TbCuSb2 (P4/nmm): theory against experiment

Volume. Calculations give 23.13 Å³/atom with MACE-MPA-0 (machine-learned potential), 21.83 Å³/atom with PBEsol and 22.86 Å³/atom with r2SCAN. In the lab it is 22.33 Å³/atom (diffraction).

Lattice constant a. Calculations give 4.281 Å with PBEsol. Experiment gives 4.253 Å (diffraction).

Lattice constant c. Calculations give 9.53 Å with PBEsol. Experiment gives 9.879 Å (diffraction).